Simulation summary

TaRbOBr4 (space group C2, #5); DFT-LDA; energy of formation -1.90 eV per atom
Ca3AsIBr2 (space group P4/mmm, #123); r2SCAN meta-GGA (remark: without LO-TO splitting); top optical phonon 209 cm⁻¹
potassium peroxide (KO) (space group C2/m, #12); r2SCAN meta-GGA (remark: without LO-TO splitting); top optical phonon 853 cm⁻¹ [observed: KO (Cmce): highest zone-centre phonon = 762 cm⁻¹ (powder, Raman)]
HfAg3NaS4 (space group P-43m, #215), +2.25% shear strain between [001] and [110]; DFT (PBEsol) (remark: without LO-TO splitting); top optical phonon 371 cm⁻¹
AlIn4PSb4 (space group I-4m2, #119); r2SCAN meta-GGA; energy of formation -0.25 eV per atom
Pt7Ni2 (space group P-31m); MEAM (force field); volume 14.2 Å³ per atom
CuMgSr2 (space group P4mm, #99); PET-OMAD-S (machine-learned potential); elastic constant C44 10.17 GPa; Poisson's ratio (Hill average) 0.263; longitudinal speed of sound in a polycrystal 3.334 km/s; transverse speed of sound in a polycrystal 1.891 km/s; elastic Debye temperature 200.7 K
Heusler FeCo2Ge (space group Fm-3m), +2.4% uniaxial strain along [110], other dimensions held; SevenNet-0 (machine-learned potential); lowest optical phonon at the zone centre (negative if imaginary) 53.83 cm⁻¹
Be2PN3 (space group Cmc21), +1.5% uniaxial strain along [001]; r²SCAN+D3(BJ)-ATM; lowest optical phonon at the zone centre (negative if imaginary) 329.9 cm⁻¹; mean electronic relative permittivity 4.360; long-wavelength refractive index (mean over directions) 2.088
In2Ir (space group Fm-3m, #225); DFT-LDA; elastic constant C44 37.50 GPa; Poisson's ratio (Hill average) 0.375; longitudinal speed of sound in a polycrystal 3.974 km/s; transverse speed of sound in a polycrystal 1.777 km/s; elastic Debye temperature 218.4 K
NbZr2LaO8 (space group I-4, #82); DFT (PBEsol) (remark: doubtful: the cell is unstable against strain in DFT); elastic constant C11 268.9 GPa; elastic constant C12 95.35 GPa; elastic constant C13 99.09 GPa; elastic constant C33 248.2 GPa; elastic constant C44 20.78 GPa
ZnPdLaCa (space group Amm2, #38); HSEsol; density of states within about 0.2 eV of the Fermi level 0.623 states/eV per atom; mean Fermi velocity 3.814 10⁵ m/s
Ga2S2Te (space group I41md, #109); r2SCAN meta-GGA (remark: without LO-TO splitting); top optical phonon 384 cm⁻¹
AcSr2NaSe4 (space group P2/m, #10); MS-B86bl; mean electron mass 0.47 electron masses
SrPd3PtAg (space group R3m); HSE06 hybrid DFT; energy of formation -0.45 eV per atom
Ga5AlN6 (space group R3, #146); PET-OMAD-S (machine-learned potential); volume 11.2 Å³ per atom
Pb3Mg2S5 (space group R-3m, #166), +1% uniaxial strain along [1-100]; r²SCAN+rVV10; energy relative to the unstrained cell 0.496 meV/atom; uniaxial stress, positive in tension 0.700 GPa
BaSbO3 (space group R-3); HSE06 hybrid DFT; calculated band gap 1.65 eV [observed: BaSbO3 (breathing-distorted cubic perovskite, Fm-3m): smallest direct gap = 2.54 eV (powder, 300 K, diffuse reflectance spectroscopy)]
SnMgS2 (space group P3m1, #156); WC; calculated smallest direct gap 1.543 eV
Mg2SnGeO6 (space group R3); evGW@r²SCAN; calculated smallest direct gap 6.537 eV
PbGeSeTe (space group R3m); PET-MAD-S 1.6 (machine-learned potential); volume 29.6 Å³ per atom
AlCuOs (space group P4/nmm, #129); HSE06 hybrid DFT; volume 13.2 Å³ per atom
Pd2Y2Ge (space group Immm, #71), on the lattice of La2Pd2Ge; DFT (PBEsol); resistivity at 300 K 81.3 μΩ cm
Cu2Pt3Ba (space group P6/mmm, #191); r2SCAN meta-GGA; lowest optical phonon at the zone centre (negative if imaginary) 72.54 cm⁻¹
Al2GaAs2Sb (space group I-4m2, #119); PET-OMat-S (machine-learned potential); shear modulus (Hill average) 33.61 GPa; Young's modulus (Hill average) 84.27 GPa; elastic constant C11 107.6 GPa; elastic constant C12 21.81 GPa; elastic constant C13 41.58 GPa; elastic constant C33 87.69 GPa
CdAg2GeTeSe3 (space group Cm, #8); r2SCAN meta-GGA; mean distance from Te to its 4 nearest neighbours 2.748 Å; mean distance from Se to its 4 nearest neighbours 2.593 Å
Cr3N2 (space group R-3m, #166); r²SCAN+rVV10; density of states within about 0.2 eV of the Fermi level 0.691 states/eV per atom
In3AlSb4 (space group I-42m); DFT (PBEsol); volume 33.1 Å³ per atom
FeBaSO (space group P21/m, #11); r²SCAN+rVV10 (remark: doubtful: it includes the strain energy of another functional's geometry); energy of formation -1.95 eV per atom
ordered Al0.75In0.25Se (space group Pm-3m, #221); SOGGA; volume 20.7 Å³ per atom
LuYSbTe (space group C2/m, #12); r2SCAN meta-GGA; density 7.416 g/cm³; mean distance to the nearest neighbour 3.020 Å; lattice constant a 14.38 Å; lattice constant b 4.329 Å; lattice constant c 7.500 Å; β of the conventional cell 100.0 °
ScNiSi (space group P-62m), on the lattice of ScNiAl; HSE12s; density of states within about 0.2 eV of the Fermi level 0.291 states/eV per atom